Simulation summary

Crystal  Space group  System  Functional  Result  observed
rocksalt caesium hydride  -  -  RPBE  lattice constant a 6.657 Å  a = 6.38 Å (NaCl type (B1))
monoclinic CaSi2O5  -  -  revTPSS  calculated least direct gap 5.30 eV  -
PdIn  Pm-3m  -  r²SCAN  cohesive energy 3.82 eV per atom  -
1T-germanium(II) iodide  -  geometry from r2SCAN plus rVV10 nonlocal correlation  QSGW  calculated band gap 3.13 eV  band gap 2.59 eV (optical measurement)
K2Zn(CN)4  Fd-3m  -  revTPSS  elastic constant C33 23.1 GPa; elastic constant C44 4.0 GPa; elastic constant C66 4.0 GPa  -
SbSeI (antimony selenide iodide)  Pnma  -  r²SCAN  formation energy -0.36 eV/atom  formation enthalpy -77.31 kJ/mol (powder, 298 K, electromotive force)
K2EuSiSe5  P21/c  on the r2SCAN+rVV10 structure  CAM-B3LYP  calculated band gap 4.97 eV  band gap 2.0 eV (monoclinic)
Mn2ZnAs2  P-3m1  -  PBE+D3  formation energy -0.05 eV/atom  -